{"compound": "trigonal Ag5Pb2O6", "space_group": "P-31m, trigonal", "system": "Bi incorporated on the Ag sublattice (3-fold site), 1/10 substitution", "method": "LDA", "density of states within about 0.4 eV of the Fermi level [states/eV per atom]": 0.247}
{"compound": "trigonal Sc3AgZn8", "space_group": "P3m1, trigonal", "method": "r2SCAN", "density of states within about 0.4 eV of the Fermi level [states/eV per atom]": 0.530}
{"compound": "trigonal TiWP2", "space_group": "P-3m1, trigonal", "system": "Mo incorporated on the W sublattice, 1/9 substitution", "method": "r2SCAN+SOC", "density of states within about 0.4 eV of the Fermi level [states/eV per atom]": 0.437}
{"compound": "hexagonal NbAu2", "space_group": "P6/mmm, hexagonal", "system": "Ni incorporated on the Au sublattice, 1/18 substitution", "method": "HSE12s", "density of states within about 0.4 eV of the Fermi level [states/eV per atom]": 0.264}
{"compound": "tetragonal Sr2IrAuC", "space_group": "P4/mmm, tetragonal", "system": "Si incorporated on the C sublattice, 1/6 substitution", "method": "HSE03", "density of states within about 0.4 eV of the Fermi level [states/eV per atom]": 0.306}
{"compound": "cubic MgScRh4", "space_group": "F-43m, cubic", "system": "Li incorporated on the Mg sublattice, 1/4 substitution", "method": "PBEsol", "density of states within about 0.4 eV of the Fermi level [states/eV per atom]": 0.897}
{"compound": "rhombohedral MgY3Zn4", "space_group": "R-3m, rhombohedral", "system": "neutral Zn vacancy (8-fold site), 32-site supercell", "method": "r2SCAN", "density of states within about 0.4 eV of the Fermi level [states/eV per atom]": 0.625}
{"compound": "B2 CoAl", "space_group": "Pm-3m, cubic", "system": "Cu incorporated on the Co sublattice, 1/16 substitution", "method": "HSE06", "density of states within about 0.4 eV of the Fermi level [states/eV per atom]": 0.230}
{"compound": "tetragonal SrRuZnP", "space_group": "P4/nmm, tetragonal", "system": "neutral Zn vacancy, 32-site supercell", "method": "HSE06", "density of states within about 0.4 eV of the Fermi level [states/eV per atom]": 0.359}
{"compound": "tetragonal Tl2TiFCl4", "space_group": "P4/mmm, tetragonal", "system": "Br incorporated on the Cl sublattice, 1/16 substitution", "method": "PBEsol", "density of states within about 0.4 eV of the Fermi level [states/eV per atom]": 0.381, "spin polarisation near the Fermi level [%]": 97.81, "net spin moment of the cell [μB]": 4, "largest spin moment on one atom [μB]": 0.734}
{"compound": "tetragonal Sc2AsSe", "space_group": "P4/mmm, tetragonal", "system": "neutral Se-on-Sc antisite defect (next to 4 As and 2 Se), 32-site supercell", "method": "BEEF-vdW", "density of states within about 0.4 eV of the Fermi level [states/eV per atom]": 0.484}
{"compound": "hexagonal Fe3Sn", "experiment": "ordered moment = 2.27 μB (single crystal, for Fe, 2 K, SQUID saturation magnetisation per Fe)", "method": "r2SCAN+rVV10", "density of states within about 0.4 eV of the Fermi level [states/eV per atom]": 0.542, "spin polarisation near the Fermi level [%]": -31.19, "largest spin moment on one atom [μB]": 2.795}
{"compound": "cubic LaYOs4", "space_group": "F-43m, cubic", "system": "Zr incorporated on the Y sublattice, 1/4 substitution", "method": "PBEsol", "density of states within about 0.4 eV of the Fermi level [states/eV per atom]": 1.051}
{"compound": "monoclinic Co2Pt3Ni4", "space_group": "C2/m, monoclinic", "method": "PBEsol", "density of states within about 0.4 eV of the Fermi level [states/eV per atom]": 1.211, "spin polarisation near the Fermi level [%]": -52.39, "largest spin moment on one atom [μB]": 1.867}
{"compound": "trigonal NbW3S3Se5", "space_group": "P3m1, trigonal", "method": "rVV10", "density of states within about 0.4 eV of the Fermi level [states/eV per atom]": 0.279}
{"compound": "monoclinic TaO2", "space_group": "P2_1/c, monoclinic", "method": "PBEsol", "density of states within about 0.4 eV of the Fermi level [states/eV per atom]": 0.148}